Calculations on K2CaC2O6 (space group R-3m, No. 166) (+1.5% [1-100] uniaxial strain) with GGA-PBEsol yield a c of 17.89 angstrom, a density of 2.621 g/cm³, an average nearest-neighbor distance ⟨dNN⟩ of 1.664 angstrom, a distance from oxygen to the closest atom in its first coordination shell of 1.297 angstrom, a longest O bond length in the first coordination shell of 1.297 angstrom and an average lateral strain of -0.476 %. Experimentally, unstrained K2CaC2O6 (bütschliite, R-3m) has a density of 2.61 g/cm³ (X-ray density). Experimentally, unstrained K2CaC2O6 (R-3m) has a = 5.38, c = 18.12 Å (diffraction).

Calculations on HgZnS2 (space group P3m1) (+1% biaxial strain in the (10-10) plane) with GGA-PBEsol yield a c of 6.644 angstrom, a density of 6.117 g/cm³, an average nearest-neighbor distance ⟨dNN⟩ of 2.384 angstrom, a distance from mercury to the closest atom in its first coordination shell of 2.517 angstrom, a longest Hg bond length in the first coordination shell of 2.529 angstrom and a perpendicular strain ε⊥ along the (10-10) normal of -1.074 %.

With GGA-PBE, we obtain for Ti2HgN2 (space group P4mm, No. 99) (remark: doubtful) a c of 5.653 angstrom.

Calculations on Sr2SnTiO6 (space group Amm2) with GGA-PBE (remark: doubtful) yield a c of 5.754 angstrom and an avg. NN distance at the Sn site (6 neighbors) of 2.042 angstrom.